| Crystal | Symmetry | Functional | Mean atomic volume [A^3/atom] | experimental value |
|---|---|---|---|---|
| Y2IrSi2 | C2/m | PET-OMAD-S (machine-learned potential) | 19.1 | - |
| La4Y2Sb3P | Amm2 | PET-OMAD-S (machine-learned potential) | 29.0 | - |
| Li2TeCl6 | P-31m | r2SCAN+D3(BJ) | 23.1 | - |
| NbNO | C2/m | MACE-MPA-0 (machine-learned potential) | 14.2 | NbNO (P21/c): volume = 10.65 Å³/atom (diffraction) |